Computed values

| Compound | Symmetry | System | Functional | Volume [Å³ per atom] | lab value |
|---|---|---|---|---|---|
| intermetallic CoFe | Amm2, orthorhombic | -1% uniaxial strain along [001] | EAM (force field) | 11 | unstrained CoFe (Pm-3m): volume 11.66 Å³/atom (diffraction) |
| ordered Hg0.5Zn0.5S | P6_3mc, hexagonal | - | Stillinger-Weber (force field) | 22 | - |